Computed values

According to Stillinger-Weber (force field), Hg$_{3}$SSe$_{2}$ (I-4m2) has a bulk modulus K of 57 GPa.
At the DFT (PBEsol) level, Hf$_{2}$SnSe$_{5}$Te (Cm) shows a DOS near E$_{F}$ (about ±0.4 eV) of 0.209 states/eV per atom.
In experiments on ZnO (P63mc), the volume is 11.80 Å³/atom (diffraction). According to r2SCAN+rVV10, zinc oxide (ZnO) (R3m) has an average volume per atom of 11.7 A^3/atom.
According to DFT (PBEsol), CsNa2BN2 (I4/mmm) has a Debye temperature (elastic) of 316.4 K.
According to DFT (PBEsol), TiTaNb2Mo4 (R-3m) (on the lattice of TiTaW2Mo4) has an e-ph resistivity at room temperature (I ∥ ab) of 8.839 μΩ-cm, a phonon contribution to the c-axis resistivity at room temperature of 8.614 μΩ-cm, a dimensionless electron–phonon coupling λ$_{el}$-ph of 0.472 and an electronic MFP λ$_{e}$ (T = 300 K) of 8.252 nm.
At the PET-OMAD-S (machine-learned potential) level, ordered Sn$_{0.125}$Ge$_{0.125}$Si$_{0.75}$ (P-42m) (ε$_{biax}$ = +2.4% in the (001) plane) shows a ΔE vs. the undeformed cell of 8.918 meV per atom and a mean in-plane stress σ$_{∥}$ (positive = tensile) of 2.628 GPa.
At the HSE06 hybrid DFT level, TaTi$_{2}$SiC$_{4}$ (P3m1) (at p = 4.5 GPa) (remark: without LO-TO splitting) shows a highest phonon wavenumber at q = 0 (without LO–TO splitting) of 776 1/cm.
At the LAK level, Au$_{5}$Al (P4/mmm) shows a formation energy of -0.06 eV/atom.